TASK predicts that O-vacancy defect near the interface of an amorphous Al<sub>2</sub>O<sub>3</sub> film on amorphous InGaZn<sub>4</sub>O<sub>7</sub> (6.4 Å into the a-InGaZn<sub>4</sub>O<sub>7</sub> from interface 1) (remark: one site in one model; shallow levels aren't counted; a lower structure may be missing) has a stable charge with the Fermi level at the VBM of amorphous InGaZn4O7 of 2 e and a stable charge with the Fermi level at the CBM of amorphous InGaZn4O7 of 0.00 e. rev-vdW-DF2 on r²SCAN+rVV10 geometries gives Sc (single atom) / free-standing pristine 1L 1H-MoSe<sub>2</sub> (remark: the same calculation in r2SCAN+rVV10 missed its lab check) an energy relative to the free atom (at the transition state for passing through) of -0.72 eV. rev-vdW-DF2 gives CHNH on N/Ti-terminated TiN(100) a net Bader charge on the adsorbate of -0.63 e, a work function change on adsorption (one adsorbate per 1.07 nm²) of -0.03 eV and a highest harmonic wavenumber of the adsorbate of 3271 cm-1. DD-r²SCAN gives Sn on Ga's site next to interstitial H in InGaZnO4 (space group P2/m) (with its cations ordered, net spin 1 μB at charge +1 and 0 μB at charge 0, in a metastable form at charge 0) (remark: one charge is never the lowest (negative U); the pair isn't bound at some charges; such values missed their lab check) a vertical photoionization energy (electron release from charge 0) of 2.40 eV and a vertical emission energy if radiative (hole capture at charge 0) of 1.68 eV. RPBE//rev-vdW-DF2 predicts that the reaction Ru(acac)(CO)* → Ru(acac)* + CO* on Al-terminated RuAl(100) (acac: acetylacetonate) (remark: this method puts whole depositions too far uphill) has a reaction energy (each species adsorbed separately) of 1.17 eV. RPBE ΔSCF on r²SCAN+rVV10 geometries gives a C atom (bonded to 3 H and C; one of 2 alike) of intact adsorbed AlMe2(OiPr) on bare (001) surface of C54-TiSi<sub>2</sub> (at a coverage of 0.64/nm²) (remark: not checked against measurements; the thin slab distorts; the surface is metastable, as it has a lower form; a bond of the surface opens) a core-level C 1s binding-energy shift (relative to C bonded to 3 H and C in gaseous AlMe2(OiPr), after adding the adsorbate-free surface's work function) of -1.39 eV. B2GP-PLYP-D3(BJ)//ωB97X-D3(BJ) gives the gas-phase dissociative ionization e⁻ + FeCp(SiH3)(CO) → Fe(SiH3)(CO) + Cp⁺ + 2 e⁻ (remark: not checked against measurements; spin-contaminated) a thermochemical threshold energy at 0 K of 11.54 eV. CCSD(T)//PBE0-D3(BJ) predicts that the gas-phase reaction Ga(OMe) → Ga + OMe (remark: not checked against measurements) has a bond dissociation enthalpy at 298 K of 398.1 kJ/mol. HSE06 on r²SCAN geometries gives Si-site Cu at the Si-core 30° partial (Shockley type, basal plane) in C1 Si1 (space group P6<sub>3</sub>mc) (4H polytype, Burgers vector 1/3⟨1-100⟩, line along ⟨11-20⟩, glide plane (0001), core structure: glide set, with its core atoms paired along the line, one defect per 12.3 Å of line) (remark: not checked against measurements) a most stable charge state (at the core, Fermi level at mid-gap) of 0.00 e, a most stable charge state (in the bulk, Fermi level at mid-gap) of -1 e, a transition level above the bulk valence band (+1/0, at the core) of 0.76 eV, a transition level above the bulk valence band (0/-1, at the core) of 1.71 eV, a transition level above the bulk valence band (-1/-2, at the core) of 2.92 eV and a transition level above the bulk valence band (+1/0, in the bulk) of 0.05 eV. PBE0-D3(BJ)//ωB97X-D3(BJ) predicts that the gas-phase dissociation GeCl3(OPh) → GeCl3 + OPh (remark: not checked against measurements) has a bond dissociation energy at 0 K of 2.67 eV. PBEsol ΔSCF on r²SCAN+rVV10 geometries predicts that a Ru atom (bonded to 10 C) of intact adsorbed Ru(EtCp)2 on bare monoclinic HfO2(-111) (coverage 0.76 per nm²) (remark: its lab check passed, but had no case like this; its calibration, in a metal, may not carry over; less sure for a transition metal in a compound) has a core-level Ru 3d5/2 binding energy (from the vacuum level of the adsorbate-free surface, calibrated to one measured line) of 285.50 eV. r²SCAN+rVV10 gives a freestanding (01-12)-oriented α-Al<sub>2</sub>O<sub>3</sub> (corundum structure, R-3c) film 8 cation layers thick (-2% biaxially strained bare slab, indexed to a 4.8 × 4.8 × 13.0 Å cell) (remark: not checked against measurements) a mean bond length in cation layer 1 (counted from the surface, mean of both faces) of 1.837 Å, a mean bond length in cation layer 2 (counted from the surface, mean of both faces) of 1.893 Å, a mean bond length in cation layer 3 (counted from the surface, mean of both faces) of 1.876 Å and a mean bond length in cation layer 4 (counted from the surface, mean of both faces) of 1.880 Å. RPBE//rev-vdW-DF2 gives atomic Cl adlayer on Si-terminated TaSi<sub>2</sub>(10-12) (slab area 1.53 × 10⁻¹⁴ cm² per cell) (remark: not checked against measurements; the surface itself rearranges) a mean formation energy per adsorbate (7.9 per nm², against Cl2(g)) of -1.57 eV and a mean formation energy per adsorbate (11.1 per nm², against Cl2(g)) of -1.29 eV. scalar-relativistic Hartree-Fock predicts that a homonuclear pair of neutral nickel atoms in isolation (ΔE = E<sub>pair</sub> − ΣE_atom, lowest electronic state identified) (remark: not checked against measurements) has an interaction energy (0.6 Å apart) of 624.6 eV, an interaction energy (0.7 Å apart) of 355.8 eV, an interaction energy (0.8 Å apart) of 216.3 eV, an interaction energy (0.9 Å apart) of 132.1 eV, an interaction energy (1 Å apart) of 81.83 eV and an interaction energy (1.1 Å apart) of 52.47 eV. optB88-vdW//rev-vdW-DF2 predicts that NbF4 adsorbed on Si-terminated NbSi2(10-12) (remark: the same calculation in rev-vdW-DF2 missed its lab check on binding energies; some starts fell apart, so it may be short-lived) has a harmonic free energy of adsorption at 10 Pa (200 °C) of -0.83 eV, a harmonic free energy of adsorption at 10 Pa (300 °C) of -0.56 eV and a harmonic free energy of adsorption at 10 Pa (400 °C) of -0.29 eV. rev-vdW-DF2 gives a single C_Rh defect on a site 4.5 Å under the stepped (211) surface of Rh (carbon relaxes away from the ideal site) (remark: this method missed its lab check on pure metals) a substitution energy (C taken from gaseous CH4 minus 2 H2, Rh returned to solid Rh) of 3.51 eV. HSE06 ΔSCF on r²SCAN+rVV10 geometries gives a surface O atom (bonded to Si, and to Mo of the adsorbate; 0.4 Å below the adsorbate-free surface's top heavy atom) beside the adsorbed product of the step O-Mo(NtBu)2(NMe2)* → O-Mo(NtBu)(NMe2)(NH)* + Me2C=CH2 (earlier: Mo(NtBu)2(NMe2)2 binds at O-H and loses NMe2 as HNMe2) on α-cristobalite SiO2(101) with 4.9 single silanols per nm² (coverage 0.61 per nm²) (remark: its lab check passed, but had no case like this; the product may have lower forms) a core-level O 1s binding energy (from the vacuum level of the adsorbate-free surface, calibrated to one measured line) of 536.75 eV and a core-level O 1s binding-energy shift (relative to the substrate's own line) of -1.20 eV. r²SCAN predicts that antiperovskite Ni<sub>3</sub>CdN has a lattice constant a of 3.817 Å. Experiment gives it a = 3.852 Å (powder). r²SCAN predicts that a Zn atom (bonded to 4 O; 3.41 Å from the defect) at an O vacancy holding two H (charge +2; as one H on metal and a hydroxyl; the missing O was bonded to 3 In and 1 Zn; nearest metals Zn at 1.9 Å, In at 2.0 Å, In at 2.3 Å, In at 2.9 Å and Zn at 3.7 Å) in a-InGaZnO (In:Ga:Zn = 1:1:2) (remark: such values missed their lab check; a learned potential made the glass) has a quadrupole coupling C_Q of ⁶⁷Zn of -12.7 MHz and a field-gradient asymmetry η of 0.21. r²SCAN ΔSCF on r²SCAN+rVV10 geometries predicts that a surface Mo atom (bonded to 10 Mo, and to P of the adsorbate; 0.1 Å above the adsorbate-free surface's top heavy atom) beside reacted PH3 (split into P (on Mo) and 3 × H (on Mo)) on bare Mo(110) slab (at a coverage of 0.89/nm²) (remark: its lab check passed, but had no case like this; other products may be lower) has a core-level Mo 3d5/2 binding energy (from the Fermi level, calibrated to one measured line) of 227.80 eV, a core-level Mo 3d5/2 binding-energy shift (relative to the substrate's own line) of -0.10 eV, an initial-state part of the Mo 3d5/2 shift (relative to the substrate's own line) of 0.04 eV and a final-state (screening) part of the Mo 3d5/2 shift (relative to the substrate's own line) of -0.14 eV. HSE06 on r²SCAN geometries predicts that an O atom (bonded to 1 In, 1 Ga and 2 Zn; 3.44 Å from the defect) at interstitial H (charge +1; as a hydroxyl; nearest metals Ga at 2.4 Å, Ga at 2.4 Å, Ga at 2.7 Å, Ga at 2.8 Å and Ga at 3.2 Å) in a-InGaZnO (In:Ga:Zn = 1:2:1) (remark: such values missed their lab check; a learned potential made the glass; includes a lasting rearrangement of the glass) has a quadrupole coupling C_Q of ¹⁷O of -3.04 MHz. LDA gives C-alloyed polar Pca2₁ ZrO<sub>2</sub> with C on 6.25% of cation sites (zero external stress, random alloy modelled by one Zr<sub>30</sub>C<sub>2</sub>O<sub>64</sub> SQS) (remark: not checked against measurements) a lattice constant a of 5.205 Å, a lattice constant b of 5.026 Å and a lattice constant c of 5.032 Å. RPBE//r²SCAN+rVV10 gives the removal of one surface atom as InCl3(g) on originally adsorbate-free bixbyite In<sub>2</sub>O<sub>3</sub>(111) following oxygen-to-chlorine exchange (6.8 O removed per nm², 2 Cl added per O removed) (periodic surface cell, 1.78 nm² in area) (remark: not checked against measurements; a rebuilt layer, which a real surface needn't reach; an upper bound) a removal energy (at the easiest site found, with any ligands taken from the surface) of 0.25 eV. r²SCAN + a Boltzmann size-effect model predicts that tr6-CaSi<sub>2</sub> ((11-20) surface orientation, [1-100] transport direction, no grain boundaries, purely diffuse surface scattering) (remark: not checked against measurements; its bulk resistivity comes from a calculation that missed its lab check) has a square-wire resistivity at 295 K (5 nm wide) of 84.9 μΩ cm, a square-wire resistivity at 295 K (10 nm wide) of 56.4 μΩ cm and a square-wire resistivity at 295 K (20 nm wide) of 41.6 μΩ cm.